[vdW-DF2] YCu2AlGa [I4mm], at 10 GPa: volume per atom = 16.8 A^3/atom
[EDIP (force field)] 4H-SiC, [1-100]–[11-20] shear strain: +1.5%: energy relative to the unstrained structure = 1.120 meV atom⁻¹, shearing stress (τ) = 2.295 GPa
[DFT-LDA] Cd3Pb3Se2Te4 [Cm]: theoretical minimum direct energy gap = 1.072 eV
[MACE-MPA-0 (machine-learned potential)] HfRuRhIn [P4/nmm]: ΔE vs. F-43m order = -10.34 meV atom⁻¹
[DFT (PBEsol)] MgBe3Te4 [P-43m]: CBM effective mass = 0.41 m₀
[GAM] Ni3Fe [Pmmn], under biaxial strain of -2% in the (001) plane: near-Fermi-level density of states (DOS, window half-width ≈ 0.2 eV) = 0.814 states/eV per atom, near-EF spin polarization = -65.06 %, highest spin magnetic moment among all atomic sites = 2.929 μ_B; vs expt.: unstrained Ni3Fe (Pm-3m): ordered moment = 2.97 μB (for Fe, neutron diffraction)
[rev-vdW-DF2] Ta2VSnSe8 [P3m1]: volume per atom = 22.8 A^3/atom
[DFT (PBEsol)] K2ZrF6 [P-62m]: Hill shear modulus = 25.60 GPa, aggregate Young's modulus Y (VRH) = 66.47 GPa, C11 = 91.80 GPa, C12 = 42.78 GPa, C13 = 23.47 GPa
[TM] C26H18N4Ni [Cmc2_1], at 1.5 GPa: directionally averaged hole effective mass (harmonic mean) = 3.141 m₀
[SevenNet-l3i5 (machine-learned potential)] Mo3Co3Ag2 [Pmm2]: formation enthalpy = 0.43 eV/atom
[DFT (PBEsol)] SnGe [Amm2], -1% uniaxial strain parallel to [100]: volume per atom = 22.5 A^3/atom
[r2SCAN+SOC] Sr2LuFeO6 [Fm-3m]: total magnetic moment per atom = 0.30 μB per atom
[GW (G0W0 from r2SCAN)] CdGa4Sb4Se [R3m], +1.6% biaxial strain in the (0001) plane, other dimensions held: theoretical band gap = 0.79 eV
[CAM-B3LYP] C10H14MgN4O8 [P-1]: theoretical band gap = 8.07 eV
[SevenNet-l3i5 (machine-learned potential)] Sr4N2HBr [R-3m]: formation enthalpy = -0.98 eV/atom
[MACE-MPA-0 (machine-learned potential)] LaFe2Ge [P6_3/mmc]: formation enthalpy = -0.26 eV/atom